DFT results

r2SCAN+rVV10 shifted to the HSE06 gap run on CdK₂NpS₄ (space group P2/m, no. 10) finished: long-wavelength refractive index = 2.24, electronic part of the relative permittivity (εel) = 5.03, n(589 nm) = 2.38, birefringence Δn at long wavelengths = 0.164, double refraction for 589 nm light = 0.240, direct-transition absorption onset at α = 1 × 10⁴ cm⁻¹ = 2.50 eV
r2SCAN+rVV10 shifted to the HSE06 gap run on AsBa₂NZn (space group P2₁/m, no. 11) finished: long-wavelength refractive index = 2.81, electronic part of the relative permittivity (εel) = 7.89, n(589 nm) = 3.74, birefringence Δn at long wavelengths = 0.439, double refraction for 589 nm light = 0.868, direct-transition absorption onset at α = 1 × 10⁴ cm⁻¹ = 1.67 eV
r2SCAN shifted to the HSE06 gap run on Ca2NF (space group R-3m) finished: long-wavelength refractive index = 2.01, electronic part of the relative permittivity (εel) = 4.03, n(589 nm) = 2.10, birefringence Δn at long wavelengths = 0.002, double refraction for 589 nm light = 0.008, Abbe's number = 13
r2SCAN shifted to the HSE06 gap with spin–orbit coupling run on C7H8BiBr3Te (space group P21/c) finished: long-wavelength refractive index = 2.14, electronic part of the relative permittivity (εel) = 4.59, n(589 nm) = 2.35, birefringence Δn at long wavelengths = 0.104, double refraction for 589 nm light = 0.280, direct-transition absorption onset at α = 1 × 10⁴ cm⁻¹ = 2.71 eV
r2SCAN shifted to the HSE06 gap run on zinc sulfate (ZnSO₄) (space group F-43m, no. 216) finished: long-wavelength refractive index = 1.41, electronic part of the relative permittivity (εel) = 2.00, n(589 nm) = 1.42, Abbe's number = 71, direct-transition absorption onset at α = 1 × 10⁴ cm⁻¹ = 7.17 eV, calculated blueshift of the absorption onset from the bandgap = 0.67 eV [observed: ZnSO4 (zincosite): refractive index 1.669 (at 589 nm)]
r2SCAN+U shifted to the HSE06 gap run on F₉SnTl₃V₂ (space group P-3m1, no. 164) finished: long-wavelength refractive index = 1.89, electronic part of the relative permittivity (εel) = 3.57, n(589 nm) = 2.02, birefringence Δn at long wavelengths = 0.003, double refraction for 589 nm light = 0.011, direct-transition absorption onset at α = 1 × 10⁴ cm⁻¹ = 2.08 eV
r2SCAN+rVV10 shifted to the HSE06 gap run on zinc telluride (ZnTe) (space group P6₄22, no. 181) finished: long-wavelength refractive index = 3.19, electronic part of the relative permittivity (εel) = 10.2, n(589 nm) = 3.68, birefringence Δn at long wavelengths = 0.310, double refraction for 589 nm light = 0.360, direct-transition absorption onset at α = 1 × 10⁴ cm⁻¹ = 1.68 eV [observed: ZnTe (F-43m): electronic permittivity 7.28; ZnTe (cubic, F-43m): refractive index 2.99 (at 633 nm)]
r2SCAN shifted to the HSE06 gap run on GaIrS (space group Pmn2₁, no. 31) finished: long-wavelength refractive index = 3.91, electronic part of the relative permittivity (εel) = 15.3, n(589 nm) = 4.46, birefringence Δn at long wavelengths = 0.351, double refraction for 589 nm light = 0.506, direct-transition absorption onset at α = 1 × 10⁴ cm⁻¹ = 1.56 eV